DFT results

When gamma-TiAl (space group P4/mmm) is calculated with DFT-PBE, the ΔEf is -0.41 eV per atom. In experiments on TiAl (P4/mmm), the formation enthalpy is -72.7 kJ/mol, or -0.377 eV per atom.